PBE predicts that a (110)-cut slab of AuPt (~12 Å thick ({100} of the parent cubic lattice), outermost Au replaced by Hg) has a computed band gap of 0.0 eV.

PBEsol predicts that FeMoP (Pnma, no. 62) has a lattice constant a of 5.842 Å, a lattice constant b of 3.638 Å, a lattice constant c of 6.660 Å, a density of 8.577 g/cm³, a mean distance to the nearest neighbour of 2.273 Å and a shortest distance between two atoms of 2.200 Å.

r2SCAN predicts that HfZr3Au6In6 (I-42m) has a density of states within about 0.4 eV of the Fermi level of 0.590 states/eV per atom.

HSE03 gives a neutral F interstitial in K2GeF6 (P-3) (27-atom cell) a computed widest gap near the Fermi level of 4.224 eV, a computed gap between filled and empty levels of 3.988 eV, a net spin moment of the cell of 1 μB and a largest spin moment on one atom of 0.685 μB.

HSE06@PBE predicts that the rutile-type silicon(IV) oxide (110) surface (thickness t = 9.0 Å) has an electron affinity of 3.6 eV. Measurements on SiO2 (phase not stated) find an electron affinity of 0.9 eV.

LDA predicts that Nb_Ta in Ti3TaSi4 (Pmmm, no. 47) (site fraction 1/4) has a density of states within about 0.4 eV of the Fermi level of 0.589 states/eV per atom.

PBEsol predicts that Li3ZnSn (R3m) has a volume of 16 Å³ per atom.

PBE0@PBE gives wurtzite tin monocarbide a computed smallest direct gap of 2.527 eV.

PET-MAD-S 1.6 (machine-learned potential) gives Pt_In^0 in In2PtLi (Fm-3m, no. 225) (32-atom simulation cell, with respect to the elemental phases) a formation energy of 0.2 eV.

PBEsol predicts that In_Sn in PbSnNb6 (Pm-3, no. 200) (site fraction 1/4) has a substitution energy of 0.9 eV.

LDA predicts that O_N (site 1 of 2) in beta-trigermanium tetranitride (P6_3/m, no. 176) (doped with 6.25% oxygen) (remark: doubtful: the cell isn't fully relaxed) has a computed widest gap near the Fermi level of 1.620 eV and a computed gap between filled and empty levels of 0.000 eV.

PBEsol predicts that the (11-20) surface of Zn2PI (R3m) (8.1 Å film) has a mean distance to the nearest neighbour of 2.361 Å, a distance between the film's outermost nuclei of 6.652 Å and a shortest distance between two atoms of 2.227 Å.

PBEsol predicts that WNbTa2O8 (P-1, no. 2) (remark: doubtful: the cell and its end members may not have kept one structure) has an energy of mixing from Nb3WO8 and Ta3WO8 in the C2/m structure of -6.247 meV/atom.

HSE06 gives B6N3As2P (P31m) a computed smallest direct gap of 0.900 eV.

PBEsol predicts that the germanium antimonide (001) surface (Fm-3m, no. 225) (thickness t = 11.4 Å) has a density of states within about 0.2 eV of the Fermi level of 0.461 states/eV per atom.

PBE predicts that WTiO4 (Pc, no. 7) has a volume of 10 Å³ per atom.

PBE gives the (10-10) surface of Na3Cl2I (P-3m1) (11.0 Å film) an ionization potential of 5.7 eV.

PBEsol gives PdCo (P-6m2, no. 187) a net magnetic moment of 1.1 μB per atom. Measurements on PdCo (alloy, Fm-3m) find a saturation moment per atom of 1.165 μB (magnetic induction).

PBE predicts that ordered W0.25Mo0.75N (P-6m2, no. 187) has a lattice constant a of 2.863 Å and a lattice constant c of 11.46 Å.

HSE06@PBE predicts that nitrate of soda (C2/c, no. 15) has a computed widest gap near the Fermi level of 5.196 eV and a computed gap between filled and empty levels of 5.196 eV.

PBE gives V_O^0 in caesium aluminate (Fd-3m, no. 227) (32 atoms/cell) a computed widest gap near the Fermi level of 2.943 eV and a computed gap between filled and empty levels of 2.943 eV.

PBE gives Al3GaIn2P3N3 (Cm, no. 8) a hole mass (harmonic mean over directions) of 0.443 m_e and an energy of mixing from In2GaAl3N6 and In2GaAl3P6 in the P31m structure of 87.57 meV/atom.

PBEsol gives TiHfSiGe (P1, no. 1) a lattice constant a of 3.687 Å, a lattice constant b of 5.168 Å and a lattice constant c of 7.280 Å.

r2SCAN predicts that In_Al (next to 5 Al and 6 Cu) in η2-CuAl (site fraction 1/15) has a density of states within about 0.4 eV of the Fermi level of 0.189 states/eV per atom.